Simulation summary

r²SCAN+rVV10 gives As4Te3S3 (Pmc21, no. 26) an E_f of 0.00 eV atom⁻¹.
rev-vdW-DF2 predicts that CdI2-type silicon disulfide has an E_f of -0.61 eV atom⁻¹. Experiment gives SiS2 (Ibam) a formation enthalpy of -250 kJ/mol, or -0.88 eV/atom (298 K, thermochemical tables).